K2PbSnBr6 (space group #123) was studied in PBE (remark: without LO-TO splitting), where its top zone-centre optical mode equals 151 1/cm. Within r2SCAN, Cd2TeSe (space group Cm) (+3% uniaxial strain along [010]) is found to have a theoretical min. direct gap of 0.901 eV. Zn3SeTe2 (space group #119) was studied in PBE, where its elastic stiffness coefficient c13 equals 34.80 GPa, its elastic stiffness coefficient c33 equals 58.77 GPa, its elastic stiffness coefficient c44 equals 25.16 GPa, its Poisson's ratio from the Hill-averaged bulk and shear moduli equals 0.308, its polycrystalline longitudinal elastic wave velocity v_l equals 3.654 km/s and its transverse acoustic velocity v_T in polycrystalline form equals 1.924 km/s. La2FeAlO6 (space group #123) was studied in r2SCAN (remark: doubtful), where its average volume per atom equals 11.4 Å^3/atom. Within PBE, MnFePt2 (space group #47) (remark: not the ground state) is found to have an electronic DOS in a window of about ±0.2 eV centered on the Fermi energy of 0.835 states/eV per atom, a Fermi velocity averaged over the Fermi surface of 3.550 10⁵ m/s, a spin polarisation near the Fermi level of -40.47 % and a highest spin moment of any atom of 3.678 μB. Within GFN1-xTB (tight binding), 2H-tungsten diselenide (at 6 GPa) is found to have an average volume per atom of 17.3 Å^3/atom. In the lab, WSe2 (P63/mmc) at ambient pressure shows a volume of 20.26 Å³/atom (diffraction). AuScGa2 (space group Fm-3m) was studied in PBE, where its density ρ equals 8.825 g/cm³, its average nearest-neighbor distance ⟨d_NN⟩ equals 2.856 Å, its a equals 6.596 Å and its average Ga-site bond length (8 nearest neighbors) equals 2.856 Å. Hf2Ti2CN3 (space group #160) (+1% biaxial strain in the (0001) plane) was studied in PET-OMat-S (machine-learned potential), where its energy relative to the unstrained structure equals 3.306 meV per atom and its mean biaxial stress (tension positive) equals 4.832 GPa. Within MACE-MPA-0 (machine-learned potential), BST50 (BaSrTi2O6) (space group #44) (+2.4% biaxial strain in the (010) plane) is found to have an energy relative to the unstrained structure of 6.451 meV per atom and a mean biaxial stress (tension positive) of 2.972 GPa. Within PBE, Sb3As (space group R-3m) (-1.5% biaxial strain in the (0001) plane) is found to have an a of 8.384 Å, a c of 11.60 Å, a density ρ of 6.209 g/cm³, an average nearest-neighbor distance ⟨d_NN⟩ of 2.750 Å, a shortest As nearest-neighbour distance of 2.750 Å and a largest As–ligand distance in the first coordination shell of 2.750 Å. Within PBEsol, SnSiC2 (space group #160) is found to have a m_h* (harmonic average over directions) of 0.402 m_0, a G_VRH of 117.1 GPa, a VRH-averaged elastic modulus E of 285.5 GPa, an elastic stiffness coefficient c11 of 342.2 GPa and an elastic stiffness coefficient c12 of 88.42 GPa. Within TPSS, shandite Ni3Pb2S2 (+2% biaxial strain in the (0001) plane, other dimensions held) is found to have a theoretical electronic band gap of 0.00 eV.